| formula | symmetry | case | theory | remark | result | lab value |
|---|---|---|---|---|---|---|
| MnAu2Ga | Fm-3m | +2.4% axial strain in the [110] direction | HISS | - | volume 16.8 Å^3/atom | - |
| K2Ag2TiSe4 | C222 | - | DD-r2SCANH+SOC | - | calculated lowest direct band-gap energy E_dir 2.930 eV | - |
| TiHfSb | I4mm | - | r2SCAN+SOC | - | formation energy from the elements -0.45 eV/atom | - |
| Ta3SnPb2Se6 | P-62m | - | HSE | - | bulk elastic modulus 62 GPa | - |
| β-HgI2 | - | - | HSE06+D3 | - | calculated lowest direct band-gap energy E_dir 3.357 eV | HgI2 (tetragonal, P42/nmc): band gap = 2.13 eV (298 K) |
| Rb2YBiS4 | P2/m | external pressure of 4 GPa | PET-OMat-S (machine-learned potential) | without LO-TO splitting | ω_max(Γ) 276 cm^-1 | - |
| Sr2Mg4BiSb3 | Amm2 | - | r²SCAN | - | volume 29.9 Å^3/atom | - |
| TaB | Cmcm | +0.8% equibiaxial strain in (001) | HSE | - | volume 11.3 Å^3/atom | unstrained TaB (Cmcm): volume = 11.21 Å³/atom (diffraction) |